Relaxed structures from a DFT study of Se on O's site in ZrSiO4 (I41/amd)

They can include metastable forms and reference structures, such as a clean host or a free molecule. Learned potentials proposed many of the starting structures, and made any amorphous part.

A periodic cell (O63SeSi16Zr16, charge -2), relaxed in DD-RSH-CAM with forces of up to 0.10 eV/Å left:
96
Lattice="6.6226 -6.6226 5.988 6.6226 6.6226 5.988 -6.6226 -6.6226 5.988" pbc="T T T"
O -1.239 -1.856 2.71
O 1.238 -1.855 2.71
Si 0 -1.743 3.739
Zr 3.264 1.671 3.76
O 3.269 -0.441 4.141
O 3.331 -2.863 4.156
O 0 -2.93 4.85
O 0 -0.5 4.79
Zr 0 -5.094 5.217
Si 3.299 -1.648 5.215
O -4.488 -4.907 5.607
O 4.488 -4.906 5.607
O -2.096 -4.987 5.676
O 2.096 -4.987 5.676
O 2.113 1.618 5.727
O 4.523 1.662 5.657
O 2.105 -1.664 6.298
O 4.52 -1.606 6.262
Si -3.331 -4.959 6.732
Si 3.331 -4.959 6.732
Zr 0 -1.713 6.708
Zr 6.622 -1.571 6.666
Zr 6.623 4.791 6.657
Si 3.334 1.653 6.757
O 6.624 -3.585 7.028
O 0 -6.181 7.138
O 6.623 0.461 7.104
O 6.623 2.794 7.149
O 0 -3.776 7.159
Se 6.621 -6.149 7.446
O -3.348 -6.165 7.81
O 3.347 -6.166 7.81
O -3.354 -3.747 7.801
O 3.353 -3.747 7.801
O 3.325 0.451 7.826
O 3.321 2.858 7.827
Zr -3.344 -8.282 8.221
Zr 3.343 -8.282 8.221
Si 0 -4.978 8.223
Zr 3.348 -1.631 8.22
Si 6.622 1.603 8.239
O -1.225 -8.253 8.633
O 1.224 -8.253 8.633
Si 6.623 -4.008 8.637
O -1.215 -1.685 8.622
O 1.215 -1.685 8.622
O 5.351 -1.441 8.616
O 7.895 -1.441 8.616
O -1.215 -4.985 9.29
O 1.214 -4.985 9.29
O 5.414 1.615 9.305
O 7.831 1.615 9.305
O 5.382 -4.741 9.505
O 7.863 -4.741 9.505
Si 6.623 -1.916 9.622
Si 0 -8.262 9.675
Zr 3.359 -4.951 9.748
Si 0 -1.668 9.683
Zr 3.312 1.655 9.742
Zr 9.933 1.655 9.742
O 3.29 -9.486 10.144
O 3.354 -7.064 10.129
O 3.332 -2.85 10.142
O 9.913 -2.85 10.141
O 3.263 -0.432 10.173
O 9.983 -0.432 10.174
O 0 -9.456 10.735
O 0 -7.045 10.749
O 0 -2.917 10.731
O 6.622 -0.553 10.758
O 0 -0.485 10.759
O 6.622 -2.859 11.047
Zr 0 -11.545 11.191
Si 3.323 -8.271 11.203
Zr 0 -4.984 11.187
Si 3.309 -1.654 11.224
Si 9.936 -1.654 11.224
Zr 6.622 -4.98 11.317
O 2.099 -4.96 11.645
O 4.509 -5.005 11.715
O 4.517 -8.287 12.286
O 2.103 -8.228 12.25
O 2.101 -1.744 12.286
O 11.144 -1.745 12.286
O 4.491 -1.628 12.319
O 8.753 -1.628 12.319
Si 3.288 -4.97 12.745
Zr 6.623 -1.657 12.695
O 6.623 -6.223 13.158
O 6.623 -3.796 13.216
O 3.298 -6.171 13.815
O 3.301 -3.764 13.815
Zr 3.274 -8.254 14.208
Si 6.623 -5.022 14.241
O 5.401 -5.013 15.289
O 7.844 -5.013 15.289

A periodic cell (O63SeSi16Zr16, charge +1, net moment 1 μB), relaxed in HSE06:
96
Lattice="6.6226 -6.6226 5.988 6.6226 6.6226 5.988 -6.6226 -6.6226 5.988" pbc="T T T"
O 1.192 -1.74 2.63
O -1.258 -1.908 2.703
Si -0.017 -1.695 3.722
Zr 3.33 1.664 3.75
O 3.296 -2.864 4.143
O 3.302 -0.436 4.147
O -0.037 -0.411 4.726
O 0.038 -2.868 4.85
Si 3.306 -1.652 5.226
Zr -0.021 -4.952 5.265
O 4.511 -4.859 5.603
O -4.592 -5.001 5.67
O -2.139 -4.964 5.662
O 2.085 -4.993 5.676
O 2.106 1.63 5.674
O 4.54 1.643 5.656
O 4.528 -1.659 6.298
O 2.094 -1.639 6.301
Zr 6.668 4.619 6.638
Si -3.36 -4.969 6.735
Si 3.322 -4.939 6.717
Zr -0.001 -1.664 6.71
Zr 6.624 -1.607 6.701
Si 3.323 1.634 6.738
O -0.021 -6.178 7.143
O 6.627 2.715 7.135
O -0.009 -3.751 7.16
O 6.695 -3.604 7.151
O 6.606 0.379 7.175
Se 6.204 -6.27 7.328
O -3.38 -6.179 7.82
O 3.494 -6.174 7.782
O -3.338 -3.749 7.804
O 3.292 -3.749 7.814
O 3.338 0.425 7.816
O 3.303 2.846 7.817
Zr -3.322 -8.283 8.229
Zr 3.32 -8.328 8.227
Si -0.002 -4.972 8.221
Zr 3.308 -1.655 8.226
Si 6.608 1.559 8.273
Si 6.609 -4.484 8.465
O -1.223 -8.276 8.627
O 1.217 -8.259 8.623
O -1.217 -1.677 8.624
O 1.218 -1.667 8.611
O 5.409 -1.668 8.679
O 7.848 -1.631 8.676
O -1.214 -4.99 9.298
O 1.228 -5.021 9.277
O 5.391 1.633 9.326
O 7.824 1.627 9.328
O 7.855 -4.766 9.401
O 5.376 -4.567 9.471
Si -0.002 -8.279 9.683
Si 0.007 -1.67 9.687
Si 6.631 -1.61 9.748
Zr 3.307 1.645 9.732
Zr 9.908 1.656 9.722
Zr 3.296 -4.948 9.756
O 3.342 -7.067 10.115
O 9.947 -2.873 10.14
O 3.301 -0.438 10.146
O 3.24 -9.51 10.161
O 3.256 -2.87 10.154
O 9.978 -0.434 10.165
O 0.031 -2.951 10.722
O 0.005 -9.484 10.758
O -0.008 -7.071 10.769
O 0.013 -0.48 10.769
O 6.609 -0.397 10.815
O 6.677 -2.806 10.857
Zr -0.015 -11.537 11.079
Si 3.305 -8.273 11.212
Zr -0.006 -5.048 11.181
Si 3.308 -1.652 11.219
Si 9.957 -1.664 11.221
Zr 6.621 -4.943 11.291
O 2.076 -4.994 11.639
O 4.506 -4.995 11.677
O 4.525 -8.284 12.283
O 2.091 -8.234 12.289
O 11.187 -1.758 12.282
O 2.085 -1.674 12.291
O 4.517 -1.652 12.298
O 8.753 -1.626 12.311
Si 3.284 -4.985 12.734
Zr 6.631 -1.633 12.707
O 6.618 -6.193 13.116
O 6.624 -3.752 13.136
O 3.278 -6.189 13.816
O 3.27 -3.759 13.795
Zr 3.312 -8.28 14.214
Si 6.617 -4.982 14.186
O 5.396 -4.974 15.249
O 7.835 -4.985 15.255

A periodic cell (O63SeSi16Zr16, charge +1, atomic moments summing to 0.7 μB), relaxed in r2SCAN with forces of up to 0.34 eV/Å left:
96
Lattice="6.6226 -6.6226 5.988 6.6226 6.6226 5.988 -6.6226 -6.6226 5.988" pbc="T T T"
O -1.204 -1.765 2.644
O 1.258 -1.883 2.701
Si 0.014 -1.696 3.723
Zr 3.332 1.669 3.763
O 3.288 -0.44 4.137
O 3.375 -2.889 4.174
O 0.025 -0.409 4.725
O -0.027 -2.875 4.842
Si 3.318 -1.652 5.225
Zr 0.017 -4.954 5.268
O -4.527 -4.887 5.623
O -2.088 -4.99 5.68
O 2.131 -4.969 5.67
O 4.59 -4.983 5.671
O 2.112 1.627 5.693
O 4.553 1.634 5.657
O 2.094 -1.658 6.29
O 4.537 -1.62 6.296
Zr 6.59 4.612 6.634
Si -3.325 -4.95 6.725
Si 3.357 -4.968 6.736
Zr 0.002 -1.665 6.709
Zr 6.624 -1.6 6.696
Si 3.339 1.639 6.744
O 6.627 2.714 7.15
O 0.017 -6.184 7.151
O 0.01 -3.748 7.164
O 6.571 -3.589 7.161
O 6.637 0.383 7.177
Se 6.927 -6.285 7.332
O -3.461 -6.183 7.791
O 3.394 -6.186 7.813
O -3.304 -3.747 7.808
O 3.336 -3.747 7.803
O 3.345 0.429 7.82
O 3.35 2.867 7.804
Zr -3.315 -8.315 8.227
Zr 3.32 -8.288 8.228
Si 0.004 -4.971 8.222
Zr 3.314 -1.657 8.226
Si 6.636 1.555 8.28
Si 6.634 -4.48 8.463
O -1.22 -8.264 8.626
O 1.229 -8.275 8.63
O -1.221 -1.674 8.615
O 1.223 -1.678 8.626
O 5.395 -1.622 8.68
O 7.845 -1.65 8.681
O -1.227 -5.012 9.277
O 1.222 -4.992 9.291
O 5.415 1.625 9.328
O 7.857 1.628 9.328
O 5.383 -4.747 9.403
O 7.876 -4.6 9.456
Si 0.003 -8.279 9.681
Zr 3.293 -4.961 9.74
Si -0.004 -1.666 9.684
Si 6.617 -1.609 9.744
Zr 9.938 1.649 9.73
Zr 3.335 1.654 9.724
O 3.315 -9.497 10.14
O 3.328 -7.058 10.137
O 3.295 -2.876 10.146
O 9.983 -2.873 10.156
O 3.27 -0.429 10.166
O 9.958 -0.432 10.154
O -0.021 -2.951 10.712
O -0.002 -9.484 10.756
O 0.006 -7.065 10.758
O 6.584 -2.815 10.843
O -0.011 -0.469 10.756
O 6.633 -0.398 10.815
Zr 0.012 -11.537 11.078
Si 3.317 -8.277 11.214
Zr 0.006 -5.041 11.185
Si 3.293 -1.661 11.22
Si 9.939 -1.653 11.218
Zr 6.626 -4.946 11.289
O 2.08 -4.982 11.648
O 4.522 -4.991 11.669
O 2.092 -8.275 12.281
O 4.534 -8.266 12.283
O 2.059 -1.74 12.277
O 11.168 -1.681 12.284
O 4.503 -1.631 12.303
O 8.727 -1.648 12.295
Si 3.299 -4.986 12.727
Zr 6.618 -1.637 12.706
O 6.628 -6.198 13.123
O 6.626 -3.747 13.138
O 3.286 -6.199 13.8
O 3.308 -3.767 13.798
Zr 3.312 -8.278 14.213
Si 6.629 -4.981 14.186
O 5.404 -4.979 15.245
O 7.857 -4.972 15.242

A periodic cell (O63SeSi16Zr16, charge +1, atomic moments summing to 0.7 μB), relaxed in r2SCAN with forces of up to 0.15 eV/Å left:
96
Lattice="6.6226 -6.6226 5.988 6.6226 6.6226 5.988 -6.6226 -6.6226 5.988" pbc="T T T"
O 1.198 -1.741 2.634
O -1.262 -1.928 2.708
Si -0.018 -1.695 3.72
Zr 3.331 1.662 3.748
O 3.293 -2.868 4.145
O 3.3 -0.432 4.153
O -0.04 -0.404 4.717
O 0.043 -2.87 4.845
Si 3.305 -1.653 5.226
Zr -0.022 -4.953 5.265
O 4.511 -4.848 5.607
O -4.594 -5.007 5.677
O -2.134 -4.962 5.666
O 2.078 -4.993 5.681
O 2.1 1.63 5.677
O 4.542 1.644 5.661
O 4.532 -1.663 6.293
O 2.089 -1.639 6.297
Zr 6.67 4.629 6.642
Si -3.358 -4.969 6.735
Si 3.318 -4.937 6.716
Zr -0.001 -1.664 6.711
Zr 6.624 -1.609 6.697
Si 3.321 1.633 6.737
O -0.023 -6.181 7.148
O 6.707 -3.61 7.139
O 6.628 2.719 7.138
O -0.009 -3.745 7.169
O 6.605 0.377 7.177
Se 6.174 -6.283 7.351
O -3.375 -6.183 7.817
O 3.488 -6.18 7.774
O -3.337 -3.744 7.798
O 3.288 -3.746 7.811
O 3.337 0.42 7.81
O 3.296 2.849 7.812
Zr -3.318 -8.282 8.228
Zr 3.32 -8.328 8.228
Si -0.001 -4.972 8.223
Zr 3.31 -1.656 8.227
Si 6.607 1.56 8.272
Si 6.611 -4.49 8.454
O -1.227 -8.276 8.632
O 1.224 -8.257 8.628
O -1.219 -1.672 8.633
O 1.221 -1.661 8.619
O 5.406 -1.672 8.678
O 7.852 -1.631 8.676
O -1.217 -4.99 9.297
O 1.234 -5.023 9.274
O 5.385 1.634 9.321
O 7.827 1.63 9.323
O 7.861 -4.766 9.391
O 5.374 -4.549 9.462
Si -0.001 -8.281 9.683
Si 0.008 -1.667 9.691
Si 6.632 -1.613 9.745
Zr 3.302 1.645 9.733
Zr 9.908 1.657 9.721
Zr 3.298 -4.948 9.754
O 3.35 -7.063 10.118
O 9.944 -2.876 10.143
O 3.236 -9.515 10.167
O 3.252 -2.873 10.16
O 3.304 -0.434 10.15
O 9.981 -0.427 10.171
O 0.034 -2.953 10.717
O 0.006 -9.489 10.753
O -0.007 -7.07 10.765
O 0.013 -0.473 10.773
O 6.609 -0.396 10.807
O 6.684 -2.811 10.853
Zr -0.016 -11.542 11.096
Si 3.307 -8.272 11.211
Zr -0.005 -5.047 11.184
Si 3.311 -1.651 11.219
Si 9.957 -1.664 11.221
Zr 6.619 -4.94 11.286
O 2.074 -4.994 11.642
O 4.512 -4.995 11.681
O 4.53 -8.285 12.279
O 2.088 -8.23 12.283
O 11.188 -1.766 12.278
O 2.085 -1.667 12.287
O 4.525 -1.654 12.292
O 8.748 -1.626 12.307
Si 3.285 -4.984 12.733
Zr 6.632 -1.633 12.707
O 6.618 -6.196 13.119
O 6.625 -3.747 13.144
O 3.279 -6.192 13.811
O 3.272 -3.753 13.789
Zr 3.313 -8.279 14.215
Si 6.616 -4.982 14.19
O 5.39 -4.977 15.248
O 7.838 -4.99 15.255
